We ran r²SCAN on Sc2PBi (P63/mmc) (at 1.5 GPa) (remark: without LO-TO splitting) and found that its highest Γ-point phonon frequency is 309 cm^-1.
We ran r²SCAN on orthorhombic tungsten phosphide and found that its calculated band gap is 0.00 eV. Measurements on it find a band gap of 0 eV (a metal, no gap).
We ran GAM on trigonal In4N2PSb (P3m1) (-3% biaxial strain in the (0001) plane) (remark: doubtful) and found that its strain energy is 12.64 meV atom⁻¹.
When HI (Cmc21) (at 1 GPa) is calculated with PET-OMAD-S+D3(BJ) (machine-learned potential), the mean atomic volume is 21.1 Å3/atom. As measured, HI (C2/c) at ambient pressure has a volume of 28.91 Å³/atom (diffraction).
When trigonal Cd5ZnSe3Te3 (P3m1) is calculated with GGA-PBEsol, the frequency of the lowest Γ-point optical mode (negative values denote imaginary frequencies) is 19.19 cm^-1, the isotropic average of the lattice thermal conductivity tensor at 300 K is 3.537 W/(m K), the lattice contribution to the thermal conductivity normal to the c axis at 300 K is 3.800 W/(m K) and the κ_l,avg (300 K, no isotope scattering) is 3.580 W/(m K).
When tetragonal CaLaRu2Sn2 (P4mm) (+1.5% biaxial strain in the (001) plane) is calculated with HSE12s (remark: without LO-TO splitting), the highest Γ-point phonon frequency is 213 cm^-1.
We ran r²SCAN on Ru2CoAl4 (R-3m) (remark: without LO-TO splitting) and found that its highest Γ-point phonon frequency is 351 cm^-1.
When Ti3NbMoAl (I4/mmm) is calculated with HISS, the frequency of the lowest Γ-point optical mode (negative values denote imaginary frequencies) is -200.5 cm^-1.
When HP-LaPdSn (+3% uniaxial strain along [11-20]) is calculated with CHGNet 0.3.0 (machine-learned potential), the strain energy is 1.350 meV atom⁻¹ and the stress along the uniaxial loading direction (positive for tension) is 0.596 GPa.
When monoclinic AsFCl2 (Cm) (at 4.5 GPa) is calculated with rVV10, the maximum first-shell Cl–neighbour separation r_max is 2.273 angstrom and the ΔV/V is -18.03 %.
We ran HSE06+BSE on cubic Ba2ZrGeO6 (Fm-3m) (on the lattice of Ba2ZrSnO6) and found that its RI at 589 nm (incl. excitons) is 2.191.
When inverse perovskite La3InO (+1.5% uniaxial strain along [110]) is calculated with DFT-LDA, the density of states N(E) averaged over approximately E_F ± 0.2 eV is 0.661 states/eV per atom.
When SiO2 (Ibam) (-1.2% uniaxial strain along [100]) is calculated with non-SCC DFTB (tight binding), the strain energy is 0.277 meV atom⁻¹ and the stress along the uniaxial loading direction (positive for tension) is -0.573 GPa.
When trigonal InAl3Bi4 (P3m1) is calculated with rev-vdW-DF2 (remark: without LO-TO splitting), the highest Γ-point phonon frequency is 276 cm^-1.
We ran rVV10 on rhombohedral GeBi2Te4 (R-3m) (+1.5% uniaxial strain along [1-100]) and found that its calculated band gap is 0.45 eV. Experimentally, unstrained GeBi2Te4 (R-3m) has a band gap of 0.23 eV.
We ran r²SCAN on Cu2HgPbS4 (I-42m) (at 4 GPa) and found that its density of states N(E) averaged over approximately E_F ± 0.2 eV is 0.185 states/eV per atom.
We ran GGA-PBEsol on BaLu2As2 (I4/mmm) and found that its density of states N(E) averaged over approximately E_F ± 0.2 eV is 0.885 states/eV per atom, its G_Hill is 19.19 GPa, its polycrystalline Young's modulus (Hill) is 49.49 GPa, its single-crystal elastic constant C11 is 78.77 GPa, its single-crystal elastic constant C12 is 27.90 GPa and its single-crystal elastic constant C13 is 20.29 GPa.
When tetragonal aluminium niobate (I41md) is calculated with r²SCAN, the polycrystalline longitudinal sound velocity is 8.887 km s⁻¹, the polycrystalline shear wave velocity is 4.935 km s⁻¹ and the Debye temperature (elastic) is 752.1 K.
When Ta2AlC MAX phase (P63/mmc) is calculated with DFT-LDA, the density of states N(E) averaged over approximately E_F ± 0.2 eV is 0.348 states/eV per atom.
We ran PET-OMat-S (machine-learned potential) on Ti4IrAu (P4/mmm) and found that its single-crystal elastic constant C44 is 97.98 GPa, its ν_H is 0.317, its polycrystalline longitudinal sound velocity is 4.801 km s⁻¹, its polycrystalline shear wave velocity is 2.484 km s⁻¹ and its Debye temperature (elastic) is 325.8 K.
When LaNi2PO (Cmcm) is calculated with GGA-PBEsol, the mean atomic volume is 13.4 Å3/atom.
When rhombohedral Ge3Si (R3m) (+2% biaxial strain in the (0001) plane, other dimensions held) is calculated with rMS-RPBEl, the strain energy is 10.09 meV atom⁻¹ and the avg. in-plane stress (+ = tension) is 3.566 GPa.
We ran GGA-PBEsol on trigonal LaMnAsO6 (P312) and found that its hole effective mass (harmonic mean over directions) is 3.138 m_e, its G_Hill is 63.09 GPa, its polycrystalline Young's modulus (Hill) is 167.5 GPa, its single-crystal elastic constant C11 is 287.3 GPa, its single-crystal elastic constant C12 is 135.5 GPa and its single-crystal elastic constant C13 is 103.9 GPa.
We ran revTPSS on orthorhombic Sr2CuAg3Te4 (C222) and found that its electron band mass is 0.24 m_e.